* ordered PtSe$_{1.5}$Te$_{0.5}$ (P1): rVV10 atomic volume 23 A^3/atom
* ordered NbMnNiAl$_{0.25}$Ga$_{0.75}$ (P$\bar{4}$3m): GGA-PBEsol atomic volume 13 A^3/atom
* Zr$_{2}$CoNiGe$_{2}$ (P$\bar{4}$m2): GGA-PBEsol atomic volume 15 A^3/atom
* NaLiPbGeCl$_{6}$ (R3): PET-OMAD-S (machine-learned potential) atomic volume 26 A^3/atom
* Ta$_{2}$VCr (P4/mmm): r²SCAN atomic volume 15 A^3/atom
* Cs$_{4}$BeP$_{2}$ (R$\bar{3}$m): GGA-PBEsol atomic volume 39 A^3/atom
* KRhSe2 (P-3m1): GGA-PBEsol atomic volume 23 A^3/atom
* Co2Ni3Pt5Cu6 (P1): EAM (force field) atomic volume 12 A^3/atom
* BaBi2O6 (P-31m): GGA-PBEsol atomic volume 17 A^3/atom
* RbMgRhCl$_{6}$ (P312): r²SCAN atomic volume 28 A^3/atom
* Ca3PbMo2O10 (Pmm2): r²SCAN+rVV10 atomic volume 17 A^3/atom
* Cu3Au-type ScIr$_{3}$: GGA-PBEsol atomic volume 15 A^3/atom
* ordered Si$_{0.5}$Sn$_{0.5}$ (P4$_{3}$22): HSE atomic volume 27 A^3/atom
* ordered Ge$_{0.25}$Si$_{0.75}$ (Pmmn): PET-OMAD-S (machine-learned potential) atomic volume 21 A^3/atom
* triclinic CaGe$_{2}$O$_{5}$: MACE-MPA-0 (machine-learned potential) (remark: doubtful) atomic volume 12 A^3/atom [experimental value: volume 11.35 Å³/atom (diffraction)]
* Co2Ni3PtSi6 (Pm): PET-OMat-S (machine-learned potential) atomic volume 12 A^3/atom